Within AM05, Fe2CoMn3 (space group P2/m) is found to have a net magnetic moment μ of 0.00 Bohr magnetons per atom.
Within r2SCAN, Sr2CoO3H (space group Immm) is found to have a volume per atom of 12.1 Å³ per atom.
Sr2ZrNi3Sb4 (space group P-4m2) was studied in PBEsol, where its N(E) within ~0.2 eV of E_F equals 0.481 states/eV per atom, its G_H equals 31.86 GPa, its E_Hill equals 84.77 GPa, its elastic stiffness coefficient c11 equals 123.3 GPa, its elastic stiffness coefficient c12 equals 61.35 GPa and its elastic stiffness coefficient c13 equals 62.34 GPa.
Within vdW-DF2, Au9Zn2Cu (space group Cmmm) is found to have a N(E) within ~0.4 eV of E_F of 0.291 states/eV per atom.
Within SOGGA, Ag3I2ClBr6 (space group C2/m) is found to have a volume per atom of 28.4 Å³ per atom.
Sb2AsTe (space group C2/m) (P2/m-ordered, unlike-pair fraction 50%) was studied in PBEsol+SOC (remark: doubtful: a label or description may not fit the structure that was computed), where its N(E) within ~0.4 eV of E_F equals 0.564 states/eV per atom.
Within r2SCAN, In2W3O12 (space group Pbcn) (+1.5% biaxial strain parallel to (001)) is found to have an E_strained − E_unstrained of 1.675 meV per atom and a mean biaxial stress (tension positive) of 0.945 GPa.
PbMgLa2O5 (space group Immm) was studied in DD-r²SCANH, where its calculated band gap equals 3.14 eV.
In3GaN3Sb (space group P3m1) was studied in rev-vdW-DF2, where its volume per atom equals 18.6 Å³ per atom.
MnNi2Li (space group Fm-3m) was studied in r2SCAN, where its calculated band gap equals 0.00 eV.
Within PBEsol, Mn4ZnGaN2 (space group P-6m2) is found to have a net magnetic moment μ of 0.83 Bohr magnetons per atom.
Within r2SCAN, MgSbTe2Cl (space group C2/m) is found to have a shear sound speed (polycrystalline) of 1.773 km s⁻¹ and a Debye temperature from elastic constants of 185.8 K.
Within r2SCAN, TaNb2N3 (space group Immm) (at p = 6 GPa) is found to have an a of 3.096 Å, a lattice constant b of 4.378 Å, a unit-cell edge length c of 9.353 Å, a density of 10.71 g/cm^3, a mean NN distance of 2.164 Å and a shortest N nearest-neighbour distance of 2.135 Å.
Within r2SCAN, Ru3GaC (space group Pm-3m) (lattice parameters set to Co3GaC values) is found to have a K_0 of 702 GPa.
Within r²SCANh, MgPbSnTe3 (space group P3m1) is found to have a calculated smallest direct gap of 1.106 eV.
Within SCAN+rVV10, HfTi2SnS8 (space group P3m1) (at p = 3 GPa) is found to have a calculated band gap of 0.46 eV.
RbAgSiCl6 (space group P312) (at p = 4 GPa) was studied in PBEsol, where its median optical excitation energy equals 9.210 eV.
NiRh2S4 (space group Fd-3m) was studied in PBEsol, where its volume per atom equals 15.7 Å³ per atom.
Within HSE06, In2S3 (space group R-3c) (-0.75% uniaxial strain along [0001]) is found to have a m_e* of 0.11 m_e.
Within PBEsol, V3Pt5 (space group P4/mmm) is found to have a volume per atom of 14.1 Å³ per atom.
Within r²SCAN+D3(BJ), Nb2Mo3Se10 (space group Cm) (at p = 2 GPa) is found to have a first-shell Mo bond distance (max.) of 2.547 Å and a volume strain ε_V of -3.948 %.
Within HSE06, corundum-type In2O3 (space group R-3c) (-3% uniaxial strain along [1-100]) is found to have a volume per atom of 12.6 Å³ per atom. When unstrained In2O3 (R-3c) is measured, the volume is 12.61 Å³/atom (diffraction).
Within HSE06, Sc4CSeS2 (space group P-1) (remark: doubtful: it includes the strain energy of another functional's geometry) is found to have a relative energy E_rel (reference: Cmmm ordering) of 31.86 meV per atom.
Within AM05+SOC, Co3CuAl4 (space group P3m1) is found to have a net magnetic moment μ of 0.43 Bohr magnetons per atom.